Crystal & Symmetry & measured & Theory & Remark & Result \\
\hline
cubic sodium uranate(V) & Pm$\bar{3}$m & NaUO3 (Pnma): ordered moment = 0.2 μB (for U, roughly, at a low temperature, by neutron diffraction, on a powder) & WC & - & maximum spin magnetic moment on a single atom 0.958 μB \\
AgGaGeSe4 & I-4 & - & vdW-DF-C09 & - & elastic constant C$_{13}$ 35.27 GPa; elastic constant C$_{33}$ 59.45 GPa; elastic constant C$_{44}$ 30.14 GPa; isotropic Poisson ratio (VRH) 0.287; polycrystalline longitudinal sound velocity 3.530 km s⁻¹; transverse sound velocity v$_t$ of the polycrystalline aggregate 1.930 km s⁻¹ \\
triclinic C$_4$H$_9$NO$_2$Se & P$\bar{1}$ & - & r2SCAN+D3(BJ) & doubtful & direction-averaged hole mass m$_h$ (harmonic mean) 2.673 m_0 \\
tetragonal zinc aluminum telluride & P$\bar{4}$2m & - & HSE06 hybrid DFT & - & elastic constant C$_{33}$ 54.16 GPa; elastic constant C$_{44}$ 27.97 GPa; isotropic Poisson ratio (VRH) 0.246; polycrystalline longitudinal sound velocity 3.694 km s⁻¹; transverse sound velocity v$_t$ of the polycrystalline aggregate 2.144 km s⁻¹; elastic-constant Debye temperature T$_D$ 226.0 K \\
orthorhombic indium monoxide & Immm & - & GGA-PBEsol & - & V/N 18.2 Å^3/atom \\
tetragonal intermetallic Zr$_4$Ti$_3$Al$_5$V$_4$ & I4mm & - & TM & doubtful: it includes the strain energy of another functional's geometry & formation energy from the elements -0.19 eV/atom \\
tetragonal intermetallic PdAu$_4$Ag$_3$ & I4/mmm & - & HSE06 hybrid DFT & - & V/N 17.2 Å^3/atom \\
orthorhombic intermetallic Co$_2$Pt$_7$ & Fmmm & - & PET-OMat-S (machine-learned potential) & - & V/N 14.7 Å^3/atom \\